At the r2SCAN level, cubic SnNa3 (space group Pm-3m, no. 221) shows a volume of 28.7 Å³/atom. According to r2SCAN+rVV10, tetragonal BeCaC (space group P4_2/mmc, no. 131) has a volume of 14.7 Å³/atom. At the r2SCAN level, CsAu2Zn (space group R-3m) shows a volume of 29.6 Å³/atom. At the r2SCAN+rVV10 level, cubic Hg4Li3 (space group I-43d, no. 220) shows a volume of 19.5 Å³/atom. At the PBEsol level, tetragonal Zn2Pd6SiP (space group P4mm, no. 99) shows a volume of 14.5 Å³/atom. At the r2SCAN+rVV10 level, tetragonal CdCuAsSe4 (space group I-4, no. 82) shows a volume of 24.3 Å³/atom. In the lab, Mg2SiO4 (Pnma) shows a volume of 10.34 Å³/atom (diffraction). At the HSE06 level, orthorhombic dimagnesium silicate (Mg2SiO4) (space group Cmc2_1, no. 36) shows a volume of 8.7 Å³/atom. Experiment gives Zr2CS (P63/mmc) a volume of 15.12 Å³/atom (diffraction). According to r2SCAN+rVV10, Zr2CS MAX phase (space group P63/mmc) has a volume of 15.4 Å³/atom. According to r2SCAN, KMo3S3 (space group P63/m) has a volume of 21.4 Å³/atom. At the r2SCAN+rVV10 level, tetragonal Li3NaS2 (space group P4/nmm, no. 129) shows a volume of 16.2 Å³/atom. At the r2SCAN+rVV10 level, hexagonal antiperovskite BiBa3N shows a volume of 33.5 Å³/atom. When PdRb2H4 (P42/mnm) is measured, the volume is 20.60 Å³/atom (diffraction). At the r2SCAN+rVV10 level, tetragonal PdRb2H4 (space group I4/mmm, no. 139) shows a volume of 20.6 Å³/atom. At the r2SCAN+rVV10 level, MoO3·H2O (space group Cc) shows a volume of 10.7 Å³/atom. At the PBEsol level, rhombohedral Hg3BO3 (space group R-3, no. 148) shows a volume of 17.1 Å³/atom. Experimentally, TlF (Pma2) has a volume of 20.52 Å³/atom (diffraction). At the r2SCAN+rVV10 level, orthorhombic thallium monofluoride (TlF) (space group Imm2, no. 44) shows a volume of 20.5 Å³/atom. Experimentally, CuCsO2 (Cmcm) has a volume of 21.59 Å³/atom (diffraction). At the r2SCAN+rVV10 level, orthorhombic CuCsO2 (space group Cmcm, no. 63) shows a volume of 20.4 Å³/atom. In the lab, La2MgCu2 (P4/mbm) shows a volume of 24.86 Å³/atom (diffraction). According to r2SCAN, La2MgCu2 (space group Cmmm) has a volume of 24.9 Å³/atom. According to r2SCAN, rhombohedral InCdNi3S2 (space group R-3m, no. 166) has a volume of 16.1 Å³/atom. At the r2SCAN+rVV10 level, RbRh2H7 (space group Cmmm) shows a volume of 9.1 Å³/atom. According to r2SCAN, RbAg3Nb4O12 (space group Pm) has a volume of 12.7 Å³/atom. At the r2SCAN level, trigonal IrThP (space group P3m1, no. 156) shows a volume of 19.9 Å³/atom. According to r2SCAN, Rb4OF2 (space group I4/mmm) has a volume of 22.9 Å³/atom. According to r2SCAN, cubic Tc2ZrPa (space group Fm-3m, no. 225) has a volume of 18.9 Å³/atom. At the r2SCAN+rVV10 level, tetragonal AgLiTe (space group P4/nmm, no. 129) shows a volume of 23.2 Å³/atom.